Calculations on In (space group I4/mmm) with PBE yield a mean atomic volume of 27.2 Å³/atom. In experiments on it, the volume is 25.49 Å³/atom (diffraction).
With PBEsol, we obtain for ordered Zr0.5Ti0.5CoSi2 (space group Pm) (+3% biaxial strain in the (100) plane) a mean atomic volume of 13.8 Å³/atom.
Calculations on Bi4Ni3 (space group C2/m) (+2% biaxial strain in the (001) plane) with PBE yield a mean atomic volume of 21.9 Å³/atom.
With PET-OMat-S (machine-learned potential), we obtain for TaGe (space group F-43m) a mean atomic volume of 24.9 Å³/atom.
Calculations on Na2Tl (space group P6/mmm) with PBEsol yield a mean atomic volume of 27.6 Å³/atom. Experiment gives Na2Tl (C2221) a volume of 30.14 Å³/atom (diffraction).
Calculations on ThGeO4 (space group I41/a) (-1.5% biaxial strain in the (001) plane) with PET-OMat-S (machine-learned potential) yield a mean atomic volume of 12.8 Å³/atom. As measured, unstrained ThGeO4 (I41/amd) has a volume of 14.24 Å³/atom (diffraction).
With rigid-ion Morse (force field), we obtain for Ti2ZrBa3O9 (space group P4/mmm) (-1% biaxial strain in the (001) plane) a mean atomic volume of 13.4 Å³/atom.
With WC, we obtain for ZnMg2O3 (space group Immm) a mean atomic volume of 9.5 Å³/atom.
With PET-MAD-S 1.6 (machine-learned potential), we obtain for Ta4ZrC5 (space group C2/m) (+0.8% biaxial strain in the (001) plane) a mean atomic volume of 11.6 Å³/atom.
Calculations on spinel Al2CdO4 (-1.6% uniaxial strain along [001]) with PBEsol yield a mean atomic volume of 10.5 Å³/atom.
With SevenNet-l3i5 (machine-learned potential), we obtain for ordered YTa0.5Nb0.5O4 (space group C2) (-1% biaxial strain in the (001) plane) a mean atomic volume of 12.6 Å³/atom.
Calculations on 2H-WSe2 (space group P63/mmc) (+3.6% biaxial strain in the (0001) plane) with GFN1-xTB (tight binding) yield a mean atomic volume of 20.0 Å³/atom. Experimentally, unstrained WSe2 (P63/mmc) has a volume of 20.15 Å³/atom (diffraction).
Calculations on GaLaO3 (space group Imma) (-1.5% uniaxial strain along [001]) with PBE yield a mean atomic volume of 12.1 Å³/atom. In experiments on unstrained GaLaO3 (Pnma), the volume is 11.78 Å³/atom (diffraction).
With SCAN, we obtain for Ga2S3 (space group Imm2) (at 4 GPa) a mean atomic volume of 20.0 Å³/atom. As measured, Ga2S3 (Cc) at ambient pressure has a volume of 21.34 Å³/atom (294 K, diffraction).
With MACE-MPA-0 (machine-learned potential), we obtain for ordered Al0.5In1.5SbBi (space group Fmm2) (+1% uniaxial strain along [010]) a mean atomic volume of 31.6 Å³/atom.
With PBEsol, we obtain for Sb2POI (space group P4/nmm) a mean atomic volume of 25.5 Å³/atom.
Calculations on Hf2LaNaO6 (space group I-42m) with r²SCAN yield a mean atomic volume of 13.2 Å³/atom.
With LDA, we obtain for Sn2CO6 (space group C2) a mean atomic volume of 11.8 Å³/atom.
Calculations on Nb2Se3 (space group P21/m) with PET-OMAD-S (machine-learned potential) yield a mean atomic volume of 19.6 Å³/atom. Measurements on it find a volume of 20.02 Å³/atom (diffraction).
Calculations on SnSi2Ge3 (space group Cm) with GFN1-xTB (tight binding) yield a mean atomic volume of 24.6 Å³/atom.
Calculations on AlGaNSb (space group Pmm2) with PBEsol yield a mean atomic volume of 18.2 Å³/atom.
Calculations on ordered SrZr0.5Hf0.5O3 (space group Amm2) (at 2 GPa) with PBE yield a mean atomic volume of 14.2 Å³/atom.
With PW91, we obtain for Ta (space group Im-3m) a mean atomic volume of 18.3 Å³/atom. In the lab, Ta (Im-3m) shows a volume of 18.01 Å³/atom (diffraction).
Calculations on SrO (space group P4/nmm) with LDA yield a mean atomic volume of 15.4 Å³/atom. In the lab, SrO (Fm-3m) shows a volume of 14.99 Å³/atom (diffraction).
Calculations on V6SnSb (space group Pm-3) (-2% biaxial strain in the (110) plane) with PET-OMat-S (machine-learned potential) yield a mean atomic volume of 14.9 Å³/atom.
With PBEsol, we obtain for PbCu2PAs (space group P4mm) a mean atomic volume of 20.3 Å³/atom.
Calculations on Ag2CuSn (space group P3m1) with PET-OMat-S (machine-learned potential) yield a mean atomic volume of 18.6 Å³/atom.
Calculations on Cs2FeNiF6 (space group R3m) with PBE+U yield a mean atomic volume of 17.0 Å³/atom.
With PBEsol, we obtain for NbZr2TiO8 (space group C222) a mean atomic volume of 13.2 Å³/atom.
Calculations on CoPd3Si4 (space group P4mm) with PBEsol yield a mean atomic volume of 13.4 Å³/atom.
Calculations on aktashite (Hg3Cu6As4S12) with MACE-MPA-0+D3(BJ) (machine-learned potential) yield a mean atomic volume of 20.1 Å³/atom. As measured, it has a volume of 20.31 Å³/atom (diffraction).
Calculations on NbHfSrBaO6 (space group P42/mmc) with MACE-MPA-0 (machine-learned potential) yield a mean atomic volume of 14.3 Å³/atom.